Calculated properties

| compound | space group | case | theory | remark | result | expt. |
|---|---|---|---|---|---|---|
| Fe2Na2OSe2 | I4/mmm, No. 139 | - | EV93 | - | DOS near E_F (about ±0.2 eV) 0.381 states/eV per atom; spin polarization ratio near the Fermi energy -81.21 %; maximum local spin moment 3.471 μ_B | ordered moment = 3 μB (powder, for Fe, 57Fe Mössbauer hyperfine field extrapolated to 0 K) |
| Cu3Mg2S4Te | R3m, No. 160 | +1.5% strain applied along the [0001] axis | r2SCAN-L | - | DOS near E_F (about ±0.2 eV) 0.668 states/eV per atom | - |
| GaPtRhHf | I-4m2, No. 119 | - | r²SCAN | - | DOS near E_F (about ±0.2 eV) 0.162 states/eV per atom; average v_F 4.231 10⁵ m/s; direction-averaged Drude plasma frequency 2.529 eV; Drude plasma energy ħω_p along the c axis 3.423 eV; bulk resistivity × MFP, directional mean 47.15 10⁻¹⁶ Ω m²; out-of-plane (c-axis) ρλ product 28.34 10⁻¹⁶ Ω m² | - |
| Ru2HfSi2 | I4/mmm, No. 139 | - | PBEsol+SOC | - | DOS near E_F (about ±0.2 eV) 0.352 states/eV per atom | - |
| Ti3WN4 | P3m1, No. 156 | - | r²SCAN | - | DOS near E_F (about ±0.2 eV) 0.652 states/eV per atom | - |
| TiVSeTe3 | P3m1 | - | HSE06 | - | DOS near E_F (about ±0.2 eV) 0.174 states/eV per atom; spin polarization ratio near the Fermi energy 43.20 %; maximum local spin moment 1.513 μ_B | - |
| 1T-NbSe2 | - | at 4 GPa | BEEF-vdW | - | DOS near E_F (about ±0.2 eV) 0.564 states/eV per atom; average v_F 4.972 10⁵ m/s | - |
| V8Rh | I4/mmm | -1.2% uniaxial strain along [001] | HSE06 | - | DOS near E_F (about ±0.2 eV) 0.868 states/eV per atom; E(ε) − E(0) 1.795 meV/atom; stress along the uniaxial loading direction (positive for tension) -2.688 GPa | - |
| Nb5CN4 | P-6m2, No. 187 | - | HSE06 | - | DOS near E_F (about ±0.2 eV) 0.218 states/eV per atom | - |
| ZrRh2Ni | P4/mmm | - | AM05 | - | DOS near E_F (about ±0.2 eV) 1.082 states/eV per atom; average v_F 3.075 10⁵ m/s | - |
| GaPdCaSr | Amm2, No. 38 | - | r²SCAN | - | DOS near E_F (about ±0.2 eV) 0.553 states/eV per atom; average v_F 5.026 10⁵ m/s; direction-averaged Drude plasma frequency 4.119 eV; bulk resistivity × MFP, directional mean 17.27 10⁻¹⁶ Ω m² | - |
| AuGeAs | P3m1, No. 156 | - | r²SCAN | - | DOS near E_F (about ±0.2 eV) 0.419 states/eV per atom; average v_F 10.47 10⁵ m/s | - |
| C11b Cr2Al | I4/mmm | +2% uniaxial strain along [100], other dimensions held | HSE12 | - | DOS near E_F (about ±0.2 eV) 0.382 states/eV per atom; average v_F 5.723 10⁵ m/s; E(ε) − E(0) 6.369 meV/atom; stress along the uniaxial loading direction (positive for tension) 8.117 GPa | - |
| ordered TaW0.5Mo1.5 | Amm2, No. 38 | - | HSE06 | - | DOS near E_F (about ±0.2 eV) 0.421 states/eV per atom | - |
| CsBiN | C2/m | +2% biaxial strain in the (010) plane | r²SCAN | - | DOS near E_F (about ±0.2 eV) 0.591 states/eV per atom; E(ε) − E(0) 1.677 meV/atom; half-trace of the in-plane stress tensor (compression negative) 0.329 GPa | - |
| Mo3Ru2Cu | P4/mmm | - | OFR2 | - | DOS near E_F (about ±0.2 eV) 0.952 states/eV per atom | - |
| Nb2Al | I4/mmm | - | PBEsol | - | DOS near E_F (about ±0.2 eV) 1.041 states/eV per atom; average v_F 2.857 10⁵ m/s | - |
| Ga4Ni2Y | I4/mmm, No. 139 | - | HISS | - | DOS near E_F (about ±0.2 eV) 0.338 states/eV per atom | - |
| In3Rh2 | P-3m1, No. 164 | [0001] axis strained by -2.4%, remaining dimensions unchanged | SCAN+rVV10 | - | DOS near E_F (about ±0.2 eV) 0.611 states/eV per atom; E(ε) − E(0) 11.96 meV/atom; stress along the uniaxial loading direction (positive for tension) -7.503 GPa | - |
| ordered Zr0.5Hf0.5S1.5Te0.5 | P3m1, No. 156 | (0001) biaxial strain, ε = -0.5% | LDA | - | DOS near E_F (about ±0.2 eV) 0.277 states/eV per atom; E(ε) − E(0) 0.590 meV/atom; half-trace of the in-plane stress tensor (compression negative) -0.727 GPa | - |
| fcc Au | - | [001] axis strained by +3%, remaining dimensions unchanged | OFR2 | - | DOS near E_F (about ±0.2 eV) 0.287 states/eV per atom; average v_F 13.48 10⁵ m/s; direction-averaged Drude plasma frequency 8.857 eV; in-plane Drude plasma frequency 8.853 eV; Drude plasma energy ħω_p along the c axis 8.864 eV; bulk resistivity × MFP, directional mean 8.557 10⁻¹⁶ Ω m² | unstrained Au (Fm-3m): plasma energy = 8.89 eV (Drude fit to optical data), plasma energy = 8.45 eV (Drude fit to optical data), plasma energy = 8.83 eV (optical constants) |
| In2AuNi | R3m, No. 160 | keeping the NiAuAg2 lattice | r²SCAN | doubtful | DOS near E_F (about ±0.2 eV) 0.486 states/eV per atom; average v_F 5.602 10⁵ m/s | - |
| AuPd3 | I4/mmm, No. 139 | at 4 GPa | r²SCAN | - | DOS near E_F (about ±0.2 eV) 1.473 states/eV per atom; average v_F 2.523 10⁵ m/s | - |
| TaHf2N | Cmmm, No. 65 | - | r²SCAN | - | DOS near E_F (about ±0.2 eV) 0.396 states/eV per atom; direction-averaged Drude plasma frequency 4.107 eV; bulk resistivity × MFP, directional mean 16.05 10⁻¹⁶ Ω m² | - |
| MgLaScCd | F-43m | -1% uniaxial strain along [100] | r²SCAN | - | DOS near E_F (about ±0.2 eV) 1.117 states/eV per atom; average v_F 2.613 10⁵ m/s; E(ε) − E(0) 0.466 meV/atom; stress along the uniaxial loading direction (positive for tension) -0.582 GPa | - |
| WCoGe | P63mc | - | optB86b-vdW | - | DOS near E_F (about ±0.2 eV) 0.958 states/eV per atom | - |
| CoGe2 | Pnnm, No. 58 | - | r²SCAN | - | DOS near E_F (about ±0.2 eV) 0.420 states/eV per atom | - |
| SnAgPdZr | F-43m, No. 216 | - | WC | - | DOS near E_F (about ±0.2 eV) 0.385 states/eV per atom; average v_F 6.110 10⁵ m/s | - |
| Rh2Al3 | P-3m1, No. 164 | - | PBEsol | - | DOS near E_F (about ±0.2 eV) 0.569 states/eV per atom | - |
| TaZr2N3 | Immm, No. 71 | keeping the Zr2VN3 lattice | r²SCAN | - | DOS near E_F (about ±0.2 eV) 0.340 states/eV per atom | - |
| NbTiCAs | P-6m2, No. 187 | - | LDA | - | DOS near E_F (about ±0.2 eV) 0.299 states/eV per atom | - |
| TiTaN | P4/mmm | - | r²SCAN | - | DOS near E_F (about ±0.2 eV) 0.323 states/eV per atom; average v_F 3.813 10⁵ m/s; direction-averaged Drude plasma frequency 4.176 eV; in-plane Drude plasma frequency 4.354 eV; Drude plasma energy ħω_p along the c axis 3.794 eV; bulk resistivity × MFP, directional mean 14.94 10⁻¹⁶ Ω m² | - |